First-principles data

We ran r2SCAN on the (01-12) surface plane of LiSrPd2As2 (space group P-3m1, no. 164) and found that its adsorption energy of C by r2SCAN is 3.262 eV, its adsorption energy of CH3 by r2SCAN is 0.62 eV and its adsorption energy of C less that of CH3 by r2SCAN is 2.64 eV. When Y2Ni2Cu (space group Immm, no. 71) is calculated with PBEsol, the density is 6.90 g/cm³, the energy above competing phases is -5 meV/atom and the states at Fermi level is 0.59 per eV per atom. When β-FeSi2 (no spin) is calculated with r²SCAN+rVV10, the volume is 12.2 Å³/atom. Experiment gives FeSi2 (Cmce) a volume of 12.54 Å³/atom (diffraction). We ran r²SCAN+U+rVV10 on CrP3O9 (space group Cc) and found that its bulk modulus is 70 GPa. We ran HSE06 on MgCd3S4 (space group Pmn21) and found that its calculated least direct gap is 2.75 eV and its calculated band gap with spin-orbit coupling is 2.73 eV. We ran r2SCAN on Mg3Ti9O20 (space group Cm, no. 8) and found that its bulk modulus is 180 GPa. When FeAsO4 (space group Pnma) is calculated with r²SCAN+U, the net magnetic moment is 0.00 μB/atom. We ran r²SCAN+rVV10 on NaBa3N (space group P63/mmc, no. 194) and found that its density is 3.48 g/cm³, its energy above competing phases is -24 meV/atom, its cohesive energy is 2.94 eV/atom and its states at Fermi level is 0.60 per eV per atom. We ran r2SCAN on Sc4Se3S (space group P-3m1, no. 164) and found that its formation energy is -1.92 eV/atom. When Cu2SnTe3 (space group Imm2, no. 44) is calculated with r²SCAN+rVV10, the density is 6.16 g/cm³, the energy above competing phases is 18 meV/atom and the cohesive energy is 3.36 eV/atom. In experiments on Cu2SnTe3 (cubic, F-43m), the density is 6.28 g/cm³ (calculated from X-ray cell). When Mg15ZnSn16P32 (space group I-4, no. 82) is calculated with r²SCANh, the net magnetic moment is 0.00 μB/atom. We ran r2SCAN on the (111) surface plane of Ir7Pt (space group Fm-3m, no. 225) and found that its surface energy is 2.36 J/m2. When LiDyW2O8 (space group P2/c, no. 13) is calculated with r²SCAN+rVV10, the density is 7.74 g/cm³ and the energy above competing phases is -21 meV/atom. We ran r²SCAN+rVV10 on NaInSe2 (space group I-42d, no. 122) and found that its net magnetic moment is 0.00 μB/atom. When Sr4Sn3O10 (space group Pbca, no. 61) is calculated with HSE06, the calculated least direct gap is 3.93 eV. When Pb8Ge7VF48 (space group P-1, no. 2) is calculated with Slack's formula on r²SCAN's elastic constants, the lattice thermal conductivity at 300 K by Slack's formula is 0.3 W/(m K).